Calculated properties

stannite-type Cu2HgGeS4, (110) in-plane biaxial strain of -1%; r2SCAN+SOC; volume per atom: 19.6 Å^3/atom; vs experiment: unstrained Cu2HgGeS4 (I-42m): volume 19.84 Å³/atom (diffraction)